DFT results

r2SCAN gives RhSb2Ti5 (I4/mcm) a net magnetic moment of 0.0 μB per atom.

r2SCAN gives L12 Co3Ti (Pm-3m) a largest atomic moment of 1.33 μB, a magnetisation of 0.71 T and a size of the spin polarisation at Fermi level of 93 %.

r2SCAN gives Se3SrZr (Pnma) a bulk modulus of 49 GPa.

r²SCAN+U+rVV10 predicts that K2Cu(SeO4)2·6H2O (P21/c) (remark: the magnetic order is undecided) has a largest atomic moment of 0.78 μB, a magnetisation of 0.04 T and a lead of parallel spins over the best other order of 0.0 meV per magnetic atom.

diffusion Monte Carlo on cohesion (with LDA's fixed nodes, against r²SCAN) predicts that SrMg3Si4O12 (C2) has a correction by diffusion Monte Carlo to the cohesive energy of -0.01 eV per atom.

r2SCAN gives BaMg2P2 (P-3m1) a net magnetic moment of 0.0 μB per atom.

Measurements on Ge2In2O7 (C2/m) find a volume of 12.73 Å³/atom (300 K, diffraction). the RPA on the volume (on r²SCAN's orbitals) gives cubic Ge2In2O7 a volume by the RPA of 10.43 Å³ per atom.

diffusion Monte Carlo on cohesion (with LDA's fixed nodes) predicts that alpha-N2SZr2 has a cohesive energy by diffusion Monte Carlo of 6.88 eV per atom.